Computed values

| crystal | symmetry | case | functional | remark | result | lab value |
|---|---|---|---|---|---|---|
| CsScMo2O8 | P-3m1 | - | r2SCAN | - | shear modulus (VRH average) 19.28 GPa; Hill Young's modulus E_H 47.59 GPa; elastic stiffness coefficient c11 86.07 GPa; elastic stiffness coefficient c12 37.82 GPa; elastic stiffness coefficient c13 12.86 GPa | - |
| Ag5NiSn2 | Pm | - | PBE | doubtful: it includes the strain energy of another functional's geometry | formation energy 0.05 eV per atom | - |
| In2GaSb3Te9 | - | 2D form | PBE | doubtful | conduction band minimum below the vacuum level 4.57 eV | - |
| CuZn5Te6 | P3m1 | - | PET-OMat-S (machine-learned potential) | - | shear modulus (VRH average) 17.66 GPa; Hill Young's modulus E_H 46.65 GPa; elastic stiffness coefficient c11 69.12 GPa; elastic stiffness coefficient c12 37.20 GPa; elastic stiffness coefficient c13 22.43 GPa; elastic stiffness coefficient c33 88.64 GPa | - |
| Pd4S5F3 | Imm2 | - | PBE | - | mean atomic volume 20.0 Å^3/atom | - |
| V6FeAu | Pm-3 | +1.2% shear deformation between [110] and [001] | RPBE | - | electronic density of states near the Fermi level (within about 0.2 eV) 0.991 states/eV per atom | - |
| CoNiAl2 | P4/mmm | at 6 GPa | TPSS | - | electronic density of states near the Fermi level (within about 0.2 eV) 0.518 states/eV per atom; average band velocity magnitude at E_F 3.978 10⁵ m/s | - |
| Fe2PtNi9 | P4/mmm | +3% biaxial strain parallel to (001), zero out-of-plane strain | PBEsol | - | total magnetic moment per atom 0.96 μB per atom | - |
| Lu2TaNbO8 | P2 | -2.25% axial strain in the [100] direction | SCAN | doubtful | conduction-band effective mass 2.68 m_0 | - |
| corundum-type In2O3 | - | - | PBE | - | formation energy -1.54 eV per atom | formation enthalpy -925.92 kJ/mol, or -1.9193 eV/atom (α, 298 K) |
| NiCuAl | I4mm | - | PET-OMat-S (machine-learned potential) | - | elastic stiffness coefficient c44 103.4 GPa; ν (Hill average) 0.377 | - |
| AlB3P4 | Imm2 | - | HSE06@PBE | - | theoretical electronic band gap 1.32 eV | - |
| NbTaV2Si4 | Pmmm | - | MACE-MPA-0 (machine-learned potential) | - | mean atomic volume 14.4 Å^3/atom | - |
| ordered MoS1.5Se0.5 | P21/m | (001) biaxial strain, ε = +1.2% | GFN1-xTB (tight binding) | doubtful: it relaxed to a cell whose proportions differ from the given one's by over 8% | theoretical minimum direct band gap 1.172 eV | - |
| tetragonal PbTiO3 | P4mm | - | GW (G0W0 from PBE) | - | theoretical minimum direct band gap 4.406 eV | - |
| W2Si3C5 | I-4m2 | -3% biaxial strain parallel to (001), zero out-of-plane strain | r2SCAN | - | E(ε) − E(0) 36.94 meV atom⁻¹; half-trace of the in-plane stress tensor (compression negative) -18.11 GPa | - |
| α-quartz SiO2 | P3221 | - | rigid-ion Morse (force field) | - | incompressibility 38 GPa | bulk modulus 38 GPa (quartz, 300 K) |
| AuAgSn2 | P3m1 | in the AuCuSn2 lattice | PBEsol | - | theoretical electronic band gap 0.00 eV | - |
| zircon (ZrSiO4) | - | -3% axial strain in the [110] direction | PET-MAD-S 1.6 (machine-learned potential) | - | mean atomic volume 10.9 Å^3/atom | unstrained ZrSiO4 (I41/amd): volume 10.88 Å³/atom (diffraction) |
| L1₁-ordered PtCu | - | - | PBE | - | average band velocity magnitude at E_F 7.585 10⁵ m/s | - |
| LaYAl2O6 | Imm2 | +1.5% biaxial strain parallel to (001), zero out-of-plane strain | MACE-MPA-0 (machine-learned potential) | - | E(ε) − E(0) 6.440 meV atom⁻¹; half-trace of the in-plane stress tensor (compression negative) 6.117 GPa | - |
| T1-phase NaNbO3 | Cmcm | - | PBEsol | - | mean atomic volume 11.8 Å^3/atom | NaNbO3 (Pbcm): volume 11.92 Å³/atom (diffraction) |
| ordered Ti0.5Zr0.5S2 | P3m1 | +1.5% axial strain in the [11-20] direction | PET-MAD-S 1.6+D3(BJ) (machine-learned potential) | without LO-TO splitting | highest optical phonon frequency at Γ 376 cm⁻¹ | - |
| ordered Ga0.5Al0.5P | P3m1 | -1.6% axial strain in the [0001] direction | PET-MAD-S 1.6 (machine-learned potential) | - | lowest optical-branch frequency at the BZ center (negative for an imaginary mode) 95.60 cm⁻¹ | - |
| Ag2In2SeTe3 | C2 | (001) biaxial strain, ε = +1.2% | PBE | doubtful: so small a gap may close between the k-points | theoretical electronic band gap 0.08 eV | - |
| Ge5Si9 | C2 | (001) biaxial strain, ε = +1.6% | PBE | - | mean atomic volume 22.1 Å^3/atom | - |
| Sn2GeS3 | P-3m1 | - | PBE | - | incompressibility 57 GPa | - |
| Ba2HfZrO6 | R-3m | on the lattice of Pb2HfZrO6 | PBE | - | theoretical electronic band gap 3.19 eV | - |
| SnGe2Se3 | Cm | - | LDA | - | formation energy -0.26 eV per atom | - |
| ordered NbAs0.5P0.5 | Imm2 | (001) biaxial strain, ε = -1.5% | LDA | - | maximum distance from P to its first-shell neighbors 2.510 Å; out-of-plane strain ε_⊥ for the (001) orientation 1.567 % | - |
| ordered Hf0.125Zr0.875N | I4/mmm | -1% axial strain in the [100] direction | PBE | - | electronic density of states near the Fermi level (within about 0.4 eV) 0.319 states/eV per atom; E(ε) − E(0) 2.154 meV atom⁻¹; σ (uniaxial, tension positive) -5.576 GPa | - |
| TaNbW2Se8 | Pm | - | r2SCAN | - | formation energy -0.47 eV per atom | - |